First-principles data

[r²SCAN+rVV10] tetragonal ZnSb2 (zinc antimonide) (space group I4_122, #98): volume = 27.3 Å³ per atom
[r2SCAN meta-GGA] cubic YC2 (yttrium dicarbide) (space group Pa-3, #205): energy of formation = -0.04 eV per atom [lab value: YC2 (I4/mmm): formation enthalpy -90.9 kJ/mol, or -0.314 eV per atom (give or take 0.059, at 298 K, by Knudsen effusion mass spectrometry)]
[r²SCAN+rVV10] monoclinic Cs1 F1 I2 O5 (space group Cm, #8): calculated least direct gap = 3.06 eV
[rev-vdW-DF2] Zn(OH)2 (space group P21): density = 3.82 g/cm³, energy above competing phases = 46 meV/atom [lab value: Zn(OH)2 (orthorhombic, P212121): density 3.053 g/cm³ (298 K)]
[HSE06 hybrid DFT] Tl2InGaTe4 (space group I-42m): calculated least direct gap = 1.02 eV [lab value: Tl2InGaTe4 (alloy, I4/mcm): band gap 0.85 eV (thermal gap from resistivity and Hall carrier density)]
[r2SCAN meta-GGA] hexagonal AmCl3 (americium trichloride) (space group P6_3/m, #176): density = 5.73 g/cm³, energy above competing phases = -98 meV/atom, cohesive energy = 3.86 eV/atom [lab value: density 5.87 g/cm³ (hexagonal, 298 K)]
[r2SCAN meta-GGA] rhombohedral BaTiO3 (space group R3m), temperature: 600: lattice thermal conductivity in its best direction at 600 K by the Boltzmann equation in r2SCAN = 3.75 W/(m K), lattice thermal conductivity in its worst direction at 600 K by the Boltzmann equation in r2SCAN = 3.68 W/(m K), ratio of the best direction's lattice thermal conductivity to the worst's at 600 K by the Boltzmann equation in r2SCAN = 1.02, mean lattice thermal conductivity with one isotope of each element at 600 K by the Boltzmann equation in r2SCAN = 3.74 W/(m K), mean width of the phonons, as a share of their frequency, at 600 K by the Boltzmann equation in r2SCAN = 5.7 %, share of the lattice thermal conductivity that is tunnelling between modes at 600 K by the Boltzmann equation in r2SCAN = 15 %
[r²SCAN+rVV10] In2ZrBr6 (space group Fm-3m): energy of formation = -1.22 eV per atom
[DFT (PBEsol)] Mg3AuAl2 (space group Pmma), wavelength: 250, thickness: 10: least plasma energy over polarisations = 5.87 eV, ratio of the second-greatest to the greatest of the three principal plasma energies = 0.99, reflectance at 250 nm = 75 %, plasmonic quality −ε1/ε2 at 250 nm = 2.45, lightness L* = 93, redness a* = 0.00
[r2SCAN meta-GGA] CuAs2Cl (space group R3m): volume = 22.3 Å³ per atom
[PBEsol, from the optical spectrum] monoclinic Sc2Zr3S7 (scandium zirconium sulfide) (space group C2/m, #12), wavelength: 633, thickness: 200: plasma energy of the free electrons = 2.49 eV
[PBEsol with the coupling to phonons] Li5Sr (space group P6/mmm): Sommerfeld coefficient γ = 12.09 mJ/(mol K²)